Q: What does HSE06 give for quartz-type BPO₄ (P3₁21, No. 152)?
A: The calculated least direct gap is 9.59 eV.

Q: What does HSE06 give for MgZn3Te4 (I-42m)?
A: The calculated least direct gap is 2.39 eV.
In the lab, MgZn3Te4 (alloy, F-43m) shows a band gap of 2.4 eV (UV-vis-NIR transmittance).

Q: What does HSE06 give for rhombohedral BiScTe₃ (R3m, No. 160)?
A: The calculated least direct gap is 1.47 eV.

Task: estimate the r2SCAN+rVV10 result for K2Pb2O3 (I213).
Answer: calculated least direct gap 1.97 eV

Task: estimate the HSE06 result for orthorhombic AgSbSe (Pnma, No. 62).
Answer: calculated least direct gap 0.62 eV

Task: estimate the r²SCAN result for InSbO4 (P2/c) (no spin).
Answer: calculated least direct gap 1.96 eV

Task: estimate the HSE06 result for cubic RuTeSe (P2₁3, No. 198).
Answer: calculated least direct gap 1.36 eV

Task: estimate the HSE06 result for Ba3La4O9 (R3).
Answer: calculated least direct gap 4.37 eV and calculated band gap with spin-orbit coupling 4.32 eV

Task: estimate the HSE06 result for cubic BaSrZrSnO₆ (F4̄3m, No. 216).
Answer: calculated least direct gap 6.02 eV

Q: What does HSE06 give for chalcopyrite ZnGeP₂ (I4̄2d, No. 122)?
A: The calculated least direct gap is 2.04 eV and the calculated band gap with spin-orbit coupling is 1.87 eV.
When it is measured, the smallest direct gap is 2.37 eV (chalcopyrite, 298 K) and the band gap is 2.2 eV.

Q: What does HSE06 give for orthorhombic Mg₂TaN₃ (Cmc2₁, No. 36)?
A: The calculated least direct gap is 4.40 eV, the calculated band gap with spin-orbit coupling is 4.19 eV, the density is 5.71 g/cm³ and the energy above competing phases is 60 meV/atom.

Q: What does HSE06 give for monoclinic NaLiCdO₂ (C2/m, No. 12)?
A: The calculated least direct gap is 2.78 eV and the calculated band gap with spin-orbit coupling is 2.77 eV.